BeP₂ (C2/c); DFT (r2SCAN); phonon frequency ω of the mode with the highest Raman intensity 433 1/cm; percentage contribution of the strongest mode to the total integrated Raman intensity 18; absolute Raman scattering efficiency of the strongest line 2200 ×10⁻⁹ per cm per sr; Raman efficiency summed over all modes 12000 ×10⁻⁹ per cm per sr; mean ε∞ 9.05
Mg₄HgS₅ (R3m); DFT (r2SCAN); phonon frequency ω of the mode with the highest Raman intensity 205 1/cm; percentage contribution of the strongest mode to the total integrated Raman intensity 28; absolute Raman scattering efficiency of the strongest line 120 ×10⁻⁹ per cm per sr; Raman efficiency summed over all modes 430 ×10⁻⁹ per cm per sr; mean ε∞ 4.47
BaSc₂F₈ (C2); DFT (r2SCAN); phonon frequency ω of the mode with the highest Raman intensity 568 1/cm; percentage contribution of the strongest mode to the total integrated Raman intensity 15; absolute Raman scattering efficiency of the strongest line 12 ×10⁻⁹ per cm per sr; Raman efficiency summed over all modes 80 ×10⁻⁹ per cm per sr; mean ε∞ 2.33
Ca₁₀(PO₄)₆Se (P-3); DFT (r2SCAN); phonon frequency ω of the mode with the highest Raman intensity 950 1/cm; percentage contribution of the strongest mode to the total integrated Raman intensity 36; absolute Raman scattering efficiency of the strongest line 51 ×10⁻⁹ per cm per sr; Raman efficiency summed over all modes 140 ×10⁻⁹ per cm per sr; mean ε∞ 2.98
LiBeN₂H₅F₄ (Pna2₁); DFT (r2SCAN); phonon frequency ω of the mode with the highest Raman intensity 3193 1/cm; percentage contribution of the strongest mode to the total integrated Raman intensity 22; absolute Raman scattering efficiency of the strongest line 37 ×10⁻⁹ per cm per sr; Raman efficiency summed over all modes 170 ×10⁻⁹ per cm per sr; mean ε∞ 2.02
beta-RuP4 (P-1); DFT (r2SCAN); phonon frequency ω of the mode with the highest Raman intensity 218 1/cm; percentage contribution of the strongest mode to the total integrated Raman intensity 13; absolute Raman scattering efficiency of the strongest line 1600 ×10⁻⁹ per cm per sr; Raman efficiency summed over all modes 12000 ×10⁻⁹ per cm per sr; mean ε∞ 15.36
Cd3ZnS4 (P-43m); DFT (r2SCAN); phonon frequency ω of the mode with the highest Raman intensity 68 1/cm; percentage contribution of the strongest mode to the total integrated Raman intensity 40; absolute Raman scattering efficiency of the strongest line 150 ×10⁻⁹ per cm per sr; Raman efficiency summed over all modes 370 ×10⁻⁹ per cm per sr; mean ε∞ 5.51
MgTi₂O₅ (Cmc2₁); DFT (r2SCAN); phonon frequency ω of the mode with the highest Raman intensity 134 1/cm; percentage contribution of the strongest mode to the total integrated Raman intensity 15; absolute Raman scattering efficiency of the strongest line 380 ×10⁻⁹ per cm per sr; Raman efficiency summed over all modes 2600 ×10⁻⁹ per cm per sr; mean ε∞ 4.89
langasite-type Sr₃Al₃NbSi₂O₁₄; DFT (r2SCAN); phonon frequency ω of the mode with the highest Raman intensity 551 1/cm; percentage contribution of the strongest mode to the total integrated Raman intensity 20; absolute Raman scattering efficiency of the strongest line 31 ×10⁻⁹ per cm per sr; Raman efficiency summed over all modes 150 ×10⁻⁹ per cm per sr; mean ε∞ 3.11
HfGeO4 (I41/a); DFT (r2SCAN); phonon frequency ω of the mode with the highest Raman intensity 800 1/cm; percentage contribution of the strongest mode to the total integrated Raman intensity 29; absolute Raman scattering efficiency of the strongest line 120 ×10⁻⁹ per cm per sr; Raman efficiency summed over all modes 400 ×10⁻⁹ per cm per sr; mean ε∞ 4.34
SrSeO₃ (P2₁/m); DFT (r2SCAN); phonon frequency ω of the mode with the highest Raman intensity 808 1/cm; percentage contribution of the strongest mode to the total integrated Raman intensity 38; absolute Raman scattering efficiency of the strongest line 280 ×10⁻⁹ per cm per sr; Raman efficiency summed over all modes 720 ×10⁻⁹ per cm per sr; mean ε∞ 3.24
Zr₂TiO₆ (P4₂/mnm); DFT (r2SCAN); phonon frequency ω of the mode with the highest Raman intensity 591 1/cm; percentage contribution of the strongest mode to the total integrated Raman intensity 36; absolute Raman scattering efficiency of the strongest line 440 ×10⁻⁹ per cm per sr; Raman efficiency summed over all modes 1200 ×10⁻⁹ per cm per sr; mean ε∞ 5.34
CdBeSe₂ (I-42d); DFT (r2SCAN); phonon frequency ω of the mode with the highest Raman intensity 180 1/cm; percentage contribution of the strongest mode to the total integrated Raman intensity 37; absolute Raman scattering efficiency of the strongest line 620 ×10⁻⁹ per cm per sr; Raman efficiency summed over all modes 1700 ×10⁻⁹ per cm per sr; mean ε∞ 6.14
full-Heusler Co₂VGa; DFT (r2SCAN); phonon frequency ω of the mode with the highest Raman intensity 242 1/cm
matlockite-type SrClF (P4/nmm); DFT (r2SCAN); phonon frequency ω of the mode with the highest Raman intensity 295 1/cm; percentage contribution of the strongest mode to the total integrated Raman intensity 39; absolute Raman scattering efficiency of the strongest line 11 ×10⁻⁹ per cm per sr; Raman efficiency summed over all modes 29 ×10⁻⁹ per cm per sr; mean ε∞ 2.76 [expt.: electronic permittivity 2.645 (along c)]
La3Ga5GeO14 (P321); DFT (r2SCAN); phonon frequency ω of the mode with the highest Raman intensity 234 1/cm; percentage contribution of the strongest mode to the total integrated Raman intensity 10; absolute Raman scattering efficiency of the strongest line 31 ×10⁻⁹ per cm per sr; Raman efficiency summed over all modes 300 ×10⁻⁹ per cm per sr; mean ε∞ 3.81